rock-salt YSe in Fm-3m, #225, +0.8% uniaxial strain along [001]
functional: SOGGA
cell volume per atom: 22.9 Å³/atom
expt.: unstrained YSe (Fm-3m): volume = 23.19 Å³/atom (diffraction)

orthorhombic Ti<sub>2</sub>FeCo<sub>2</sub> in Immm, #71, +1% uniaxial strain along [001]
functional: PBEsol
unit-cell edge length a: 3.851 angstrom
b: 4.684 angstrom
lattice parameter c: 7.093 angstrom
density ρ: 6.995 g/cm3
average nearest-neighbor distance: 2.322 angstrom
min. Fe–1NN distance: 2.287 angstrom

triclinic SrCaSnGeSe<sub>4</sub> in P1, #1
functional: TM
remark: doubtful: it includes the strain energy of another functional's geometry
energy relative to the ordered P2/m structure: -20.72 meV/atom

monoclinic Li<sub>2</sub>CrI<sub>4</sub> in C2/m, #12
functional: HSE06
largest atomic spin magnetic moment: 3.773 Bohr magnetons

monoclinic TaPtS<sub>2</sub>Te<sub>2</sub> in P2/m, #10
functional: r²SCAN+D3(BJ)
cell volume per atom: 24.1 Å³/atom

cubic Ca<sub>2</sub>ZnSn in Fm-3m, #225
functional: PBEsol
incompressibility: 40 GPa

InGa2Sc3N6 in Amm2, -1% biaxial strain in the (001) plane
functional: r²SCAN
calculated E<sub>g</sub> (direct): 0.758 eV

Mn4SiC2As in P-6m2
functional: PBEsol
remark: not the ground state
density ρ: 6.857 g/cm3
average nearest-neighbor distance: 2.096 angstrom
unit-cell edge length a: 2.927 angstrom
lattice parameter c: 11.32 angstrom
mean Si-site bond distance (CN = 6): 2.465 angstrom

hexagonal NiAuPd<sub>3</sub>Al in P-6m2, #187
functional: r²SCAN
E<sub>f</sub>: -0.23 eV/atom

monoclinic Ca<sub>2</sub>BiNbO<sub>6</sub> in C2/m, #12
functional: MACE-MPA-0 (machine-learned potential)
Voigt–Reuss–Hill shear modulus: 46.99 GPa
modulus of elasticity (Hill average): 125.5 GPa
Poisson's ratio ν<sub>H</sub> in the Hill approximation: 0.336
longitudinal acoustic velocity (polycrystalline average): 5.884 km/s
isotropic aggregate V<sub>S</sub>: 2.924 km/s
Debye temperature (elastic): 401.1 K

tetragonal Au<sub>3</sub>Cu in I4/mmm, #139
functional: EAM (force field)
cell volume per atom: 15.7 Å³/atom
expt.: Au3Cu (Pm-3m): volume = 15.76 Å³/atom (diffraction)

BaHSeBr in P63mc
functional: SevenNet-l3i5 (machine-learned potential)
remark: without LO-TO splitting
highest phonon wavenumber at q = 0 (without LO–TO splitting): 2194 1/cm

monoclinic PdAl<sub>2</sub>F<sub>8</sub> in C2/m, #12
functional: HSE06
remark: doubtful: a missing or small moment may come from starting with too little spin, or none
calculated E<sub>g</sub> (direct): 2.253 eV

Y2MnPt3Si4 in P-4m2
functional: HSE06
electronic density of states near the Fermi level (within about 0.2 eV): 0.313 states/eV per atom
Voigt–Reuss–Hill shear modulus: 69.93 GPa
modulus of elasticity (Hill average): 183.9 GPa
C11: 262.9 GPa
C12: 103.1 GPa
C13: 130.1 GPa

cubic Li<sub>3</sub>SO<sub>4</sub>F in P-43m, #215
functional: SevenNet-l3i5 (machine-learned potential)
cell volume per atom: 10.3 Å³/atom

triclinic C<sub>26</sub>H<sub>10</sub>F<sub>2</sub>N<sub>4</sub>S<sub>2</sub> in P-1, #2
functional: LDA
directionally averaged hole effective mass (harmonic mean): 3.096 m0

trigonal PbGeSi in P-3m1, #164, -2.4% biaxial strain in the (0001) plane
functional: r²SCAN
unit-cell edge length a: 3.700 angstrom
lattice parameter c: 13.41 angstrom
density ρ: 6.431 g/cm3
average nearest-neighbor distance: 2.500 angstrom
min. Pb–1NN distance: 2.802 angstrom
longest Pb bond length in the first coordination shell: 2.802 angstrom

orthorhombic MoAl in Pmma, #51
functional: OFR2
electronic density of states near the Fermi level (within about 0.2 eV): 0.553 states/eV per atom
average electron speed at the Fermi level: 5.260 10⁵ m/s

monoclinic Co<sub>4</sub>Pd<sub>3</sub>Pt<sub>2</sub> in C2/m, #12, on the lattice of Co4Pd3Ni2
functional: r²SCAN
electronic density of states near the Fermi level (within about 0.2 eV): 0.704 states/eV per atom
spin polarization near E<sub>F</sub>: -63.80 %
largest atomic spin magnetic moment: 2.081 Bohr magnetons

orthorhombic CSi<sub>4</sub> in Imm2, #44
functional: TPSS
electronic density of states near the Fermi level (within about 0.2 eV): 0.052 states/eV per atom

Pd3Ag6Sn2Bi in P3m1
functional: PET-OMat-S (machine-learned potential)
lowest q = 0 optical phonon frequency ν<sub>opt</sub> (minus sign if imaginary): 19.34 1/cm

orthorhombic ScCrB<sub>4</sub> in Cmmm, #65
functional: PET-OMat-S (machine-learned potential)
incompressibility: 222 GPa

orthorhombic Na<sub>3</sub>PS<sub>4</sub> in Pmn2<sub>1</sub>, #31
functional: MS0
calculated E<sub>g</sub> (direct): 3.717 eV
expt.: Na3PS4 (P-421c): band gap = 4.05 eV (powder, UV-vis diffuse reflectance)

triclinic C<sub>10</sub>H<sub>6</sub>Br<sub>2</sub>N<sub>2</sub>O<sub>4</sub> in P-1, #2, at 1 GPa
functional: HSE06+D3
calculated bandgap: 2.33 eV

orthorhombic TaNb<sub>2</sub>C<sub>3</sub> in Immm, #71, at 3 GPa
functional: r²SCAN
unit-cell edge length a: 3.156 angstrom
b: 4.462 angstrom
lattice parameter c: 9.471 angstrom
density ρ: 10.03 g/cm3
average nearest-neighbor distance: 2.223 angstrom
mean C-site bond distance (CN = 6): 2.232 angstrom

monoclinic GdRhGa in C2/m, #12
functional: r²SCAN
electronic density of states near the Fermi level (within about 0.2 eV): 0.474 states/eV per atom
spin polarization near E<sub>F</sub>: -5.41 %
largest atomic spin magnetic moment: 6.823 Bohr magnetons

monoclinic Hf<sub>2</sub>Nb<sub>2</sub>Si<sub>3</sub> in C2/m, #12
functional: r²SCAN
mean Si-site bond distance (CN = 6): 2.554 angstrom

triclinic As<sub>3</sub>SeS<sub>2</sub>Cl<sub>3</sub> in P1, #1, P1 order with 40% unlike pairs
functional: PET-OMat-S (machine-learned potential)
remark: doubtful: it includes the strain energy of another functional's geometry
energy relative to the ordered R3 structure: 71.70 meV/atom

tetragonal PdFeCl<sub>4</sub> in I-4, #82, spins parallel
functional: PBEsol
cell volume per atom: 25.4 Å³/atom

tetragonal Al<sub>6</sub>VCrMn<sub>8</sub> in I4/mmm, #139
functional: PBEsol
remark: doubtful
E<sub>f</sub>: -0.23 eV/atom

Sc4PdPt2Ga in R-3m, -0.75% uniaxial strain along [0001]
functional: PBEsol
electronic density of states near the Fermi level (within about 0.2 eV): 0.613 states/eV per atom
strain energy per atom: 0.525 meV/atom
uniaxial stress σ (positive in tension): -1.196 GPa

cubic Cs<sub>2</sub>PoI<sub>6</sub> in Fm-3m, #225
functional: DD-RSH-CAM
calculated bandgap: 3.01 eV